Simulation summary

* Sr2ZrTiO6 (I4/m): GGA-PBEsol volume per atom 13 Å³ per atom
* beryllium hafnium aluminum antimonide Be<sub>2</sub>Hf<sub>2</sub>AlSb (P-6m2), biaxially strained by -1.6% in the (0001) plane: PET-OMAD-S (machine-learned potential) volume per atom 16 Å³ per atom
* W<sub>2</sub>Sn<sub>2</sub>S<sub>3</sub>Se<sub>5</sub> (P3m1), under an applied pressure of 6 GPa: PBE+D3(BJ) volume per atom 19 Å³ per atom
* tetragonal SrSnO3 (I4/mcm), -3% biaxial strain in the (100) plane: rigid-ion Morse (force field) volume per atom 13 Å³ per atom; vs lab value: unstrained SrSnO3 (Pnma): volume 13.07 Å³/atom (diffraction)
* intermetallic YMg<sub>2</sub> (Fd-3m): GGA-PBEsol volume per atom 25 Å³ per atom; vs lab value: YMg2 (P63/mmc): volume 25.47 Å³/atom (diffraction)
* AuCoSn2 (Imm2): PET-OMat-S (machine-learned potential) volume per atom 20 Å³ per atom
* intermetallic LiTiAg<sub>2</sub> (Fm-3m): GGA-PBEsol volume per atom 16 Å³ per atom
* gallium aluminum antimonide Ga<sub>5</sub>AlSb<sub>6</sub> (P3m1), under an applied pressure of 4.5 GPa: MACE-MPA-0 (machine-learned potential) volume per atom 28 Å³ per atom
* CuGaSSe (P3m1), biaxially strained by -1% in the (11-20) plane: PET-OMat-S (machine-learned potential) volume per atom 21 Å³ per atom
* AuAlSeTe (P3m1), at 2 GPa: GGA-PBE volume per atom 28 Å³ per atom
* rock salt YN (Fm-3m): WC volume per atom 14 Å³ per atom; vs lab value: volume 14.50 Å³/atom (diffraction)
* Bi<sub>2</sub>TeSe (P3m1): MACE-MPA-0+D3(BJ) (machine-learned potential) volume per atom 32 Å³ per atom
* gadolinium manganese aluminum oxide Gd<sub>2</sub>MnAlO<sub>6</sub> (R-3): PET-OMat-S (machine-learned potential) volume per atom 11 Å³ per atom
* intermetallic TiHfNb<sub>3</sub>Ru<sub>5</sub> (Pm): r²SCAN volume per atom 16 Å³ per atom
* Ti3NbN4 (R-3m), +3% biaxial strain in the (0001) plane: PET-OMat-S (machine-learned potential) volume per atom 10 Å³ per atom
* cobalt nickel fluoride CoNiF<sub>4</sub> (P2<sub>1</sub>/c): GGA-PBEsol volume per atom 11 Å³ per atom
* Ti<sub>3</sub>C<sub>2</sub>Al (P6<sub>3</sub>/mmc): GGA-PBEsol volume per atom 12 Å³ per atom
* GaB3N2Sb2 (Pmm2): rVV10 volume per atom 16 Å³ per atom
* HfZr3Au6In6 (I-42m): GGA-PBE volume per atom 20 Å³ per atom
* yttrium scandium indium nitride YScIn<sub>2</sub>N<sub>4</sub> (Imma), ordered Imma structure with 62% unlike-atom pairs: MACE-MPA-0 (machine-learned potential) volume per atom 13 Å³ per atom
* potassium fluoride KF (Fm-3m): LDA volume per atom 17 Å³ per atom; vs lab value: volume 19.11 Å³/atom (diffraction)
* magnesium sulfide MgS (P6<sub>3</sub>mc): PBE+D3 volume per atom 23 Å³ per atom; vs lab value: MgS (Fm-3m): volume 17.61 Å³/atom (diffraction)
* intermetallic Ni<sub>3</sub>Ag<sub>3</sub>In<sub>2</sub> (R3m), under an applied pressure of 20 GPa: PET-OMat-S (machine-learned potential) volume per atom 14 Å³ per atom
* indium lead hafnium oxide In<sub>2</sub>PbHfO<sub>4</sub> (P-3m1): GGA-PBEsol volume per atom 20 Å³ per atom